Cr23C6 (space group Fm-3m) was studied in revPBE+D3, where its volume equals 9.8 Å³/atom. In experiments on it, the volume is 10.41 Å³/atom (diffraction).
Heusler Ru2TiSn (space group Fm-3m) was studied in SCAN, where its volume equals 15.1 Å³/atom.
celestine (SrSO₄) was studied in r2SCAN0, where its volume equals 12.7 Å³/atom. In the lab, SrSO4 (Pnma) shows a volume of 12.83 Å³/atom (diffraction).
pyrite-type OsSe₂ was studied in r2SCAN0, where its volume equals 17.4 Å³/atom. As measured, OsSe2 (Pa-3) has a volume of 17.52 Å³/atom (diffraction).